Simulation summary

r2SCAN+D4 gives BaBrClH [Pm, #6] a static dielectric constant of 7.9.
r2SCAN gives F5NaORb2Ti [I4mm, #107] a static dielectric constant of 6.8.
PBEsol predicts that Al3GaLa4O12 [P-1, #2] has a static dielectric constant of 27.6.
PBEsol gives chalcopyrite ZGP [I-42d, #122] ((110)-plane biaxial strain: -1%) (remark: doubtful) a static dielectric constant of 13.6. As measured, unstrained ZnGeP2 (chalcopyrite, I-42d) has a static permittivity of 11.48.
r2SCAN gives cubic BZO (uniaxial strain ∥ [001]: -2%) a static dielectric constant of 60.9. Experiment gives unstrained BaZrO3 (cubic perovskite, Pm-3m) a static permittivity of 36 (ceramic, 300 K, dielectric spectroscopy).
PBEsol predicts that AlGaMgSSeTe2 [P1, #1] ((010)-plane biaxial strain: +1.5%) has a static dielectric constant of 10.1.
r2SCAN gives CsS3Si [P-1, #2] (uniaxial strain ∥ [100]: -1.5%) a static dielectric constant of 7.6.
r2SCAN predicts that Ba2BiO6Ta [C2/m, #12] has a static dielectric constant of 106.6.
r2SCAN gives GeMg2Sb4Si [I-4, #82] (remark: doubtful) a static dielectric constant of 13.5.
PBEsol predicts that Ba3Hf2S7SeSr [P1, #1] has a static dielectric constant of 10.2.
PBEsol gives NaBeN [P63/mmc] (remark: doubtful) a static dielectric constant of 9.5.
PBEsol predicts that spinel cadmium gallium oxide [Fd-3m, #227] has a static dielectric constant of 11.8.
r2SCAN predicts that ScZn2SbO6 [R3] (+1.2% uniaxial strain along [0001]) has a static dielectric constant of 18.8.
PBEsol gives Mg2Zn2S3Se [Pm] (-1.6% uniaxial strain along [010]) a static dielectric constant of 8.0.
r2SCAN predicts that HfO4Sn [C2/c, #15] has a static dielectric constant of 21.1.
r2SCAN gives Ga4SiO4 [I-4] a static dielectric constant of 9.4.